Computed values

According to LDA, ZrSnS3Te in P3m1, trigonal has a density of states within about 0.4 eV of the Fermi level of 0.257 states/eV per atom.
At the rigid-ion Morse (force field) level, the (100) surface of ZrGeO4 in C2/m (5.6 Å film) shows a surface energy of 1.2 J/m2.
At the TPSS level, the (100) surface of SnSiO4 in Pmn21 (8.9 Å film) shows an electron affinity of 5.7 eV.
At the PET-OMat-S (machine-learned potential) level, cubic GaP shows an energy of formation of -0.4 eV/atom. When GaP (F-43m) is measured, the formation enthalpy is -102 kJ/mol (cubic).
According to PBE+D3, 2H-ZnS has a calculated widest gap near the Fermi level of 2.238 eV and a calculated gap between filled and empty levels of 2.238 eV. Experiment gives it a band gap of 3.91 eV (2H, 2 K, gap at Gamma).
At the LDA level, β-NiAl shows a volume of 11 Å³/atom. Experimentally, it has a volume of 11.96 Å³/atom (diffraction).
At the HSE06@PBE level, the (1 0 0) surface plane of monoclinic GaAlO3 in C2/m, monoclinic (11.7 Å film) shows an electron affinity of 3.2 eV.
According to vdW-DF-cx, Bi substituting for Sn in dolomite-type SrB2SnO6 in R-3 (1 in 4) (remark: doubtful: it includes the strain energy of another functional's geometry) has a substitution energy of 2.9 eV.
According to PBE, the (0 0 1) surface plane of V4GaS8 in F-43m, cubic (4.9 Å film) has a largest spin moment on one atom of 0.699 μB.
At the GLLB-SC level, a nanosheet of 2H-MoTe2 in P6_3/mmc, hexagonal (3 layers) shows a calculated smallest direct gap of 1.466 eV. When MoTe2 (P63/mmc) is measured, the smallest direct gap is 1.06 eV (roughly, as the A exciton's energy, at an unstated temperature, by spectroscopic ellipsometry, on exfoliated multilayer flakes).
At the PBE level, Mn3Au3Sn2 in Amm2, orthorhombic shows an energy of formation of 0.1 eV/atom.
According to optB88-vdW, Te substituting for Sb (next to 2 Ga and 2 In) in InGa2AlSb4 in Pmm2 (1 in 16) (remark: doubtful: it includes the strain energy of another functional's geometry) has a substitution energy of 0.0 eV.
According to PBE, Sc6InSnC2 in Fm-3m, cubic has an energy of formation of -0.8 eV/atom.
At the rVV10 level, a nanosheet of InCr3O4Cl4 in Pmm2, orthorhombic (2 layers) shows a net moment of 0.8 μB/atom.
At the PBE level, the (11-20) surface plane of NbSiC2 in P6_3mc, hexagonal (4.8 Å film) shows a surface energy of 1.6 J/m2.
At the PBE+D3 level, Al6As5P in Cm, monoclinic shows a calculated smallest direct gap of 1.717 eV.
At the LDA level, the (11-20) surface plane of Li5Cl3Br2 in R-3m, rhombohedral (7.2 Å film) shows an ionization energy of 6.6 eV.
According to MACE-MPA-0 (machine-learned potential), the (1 0 1) surface plane of RhPt in P4/mmm, tetragonal (20.3 Å film) has a surface energy of 1.8 J/m2.
At the optB88-vdW level, 1T-PtSe2 in P-3m1, trigonal (under +2.4% of biaxial strain in the (0001) plane) (remark: doubtful) shows a density of states within about 0.4 eV of the Fermi level of 0.255 states/eV per atom.
At the PET-OMat-S (machine-learned potential) level, CuZnH3 in Pm-3m, cubic shows a volume of 9 Å³/atom.
According to PBEsol, the (1 1 0) surface plane of bcc Ta (13.9 Å film) has a mean distance to the nearest neighbour of 2.793 Å, a distance between the film's outermost nuclei of 11.41 Å and a shortest distance between two atoms of 2.769 Å.
At the PW91 level, HfTi2Nb3C6 in C2/m, monoclinic shows a density of states within about 0.4 eV of the Fermi level of 0.307 states/eV per atom.
At the PBE level, RbNaH2O2 in Pm, monoclinic (under +1% of biaxial strain in the (001) plane (on the ordered crystal's own axes)) shows a lattice constant a of 4.339 Å, a lattice constant b of 4.171 Å and a lattice constant c of 6.130 Å.
According to MACE-MPA-0 (machine-learned potential), a neutral O interstitial in AuSn4 in C2/c (30-atom cell, Au-rich) has a defect formation energy of -2.0 eV.
According to rSCAN, Cu2In2HfSnO8 in Imm2, orthorhombic (remark: doubtful: it includes the strain energy of another functional's geometry) has an energy of mixing from CuInSnO4 and CuInHfO4 in the Imma structure of 56.69 meV/atom.
At the PBE+D3(BJ) level, Hf4Se3S5 in Cm, monoclinic shows an energy of formation of -1.6 eV/atom.
According to HSE06@PBE, a nanosheet of SnGeS2 in P2_1/m, monoclinic (2 layers) has a calculated smallest direct gap of 1.514 eV.
At the PW91 level, the (010) surface of MgZnO2 in C2/m (6.0 Å film) shows a calculated band gap of 1.1 eV. Experimentally, MgZnO2 (alloy, P63mc) has a band gap of 4.5 eV (film).
At the PBE level, Mg2Sn2As3 in R3m, rhombohedral shows a lattice constant a of 4.056 Å, a lattice constant c of 35.36 Å, a density of 5.051 g/cm³, a mean distance to the nearest neighbour of 2.746 Å and a shortest distance between two atoms of 2.646 Å.
At the HSE06@PBE level, the (1 0 0) surface plane of GeSiO4 in P-42_1m, tetragonal (6.5 Å film) shows an electron affinity of 5.1 eV.
According to r2SCAN, the neutral O vacancy in NbO in Pm-3m, cubic (24-atom cell) has a mean outward shift of the defect site's first shell of neighbours of -0.093 Å and a largest shift of a host atom of 0.093 Å.
At the HSE06 level, the neutral Ga vacancy in a sheet of GaS (36-atom cell) (remark: doubtful) shows a net spin moment of the cell of 1 μB.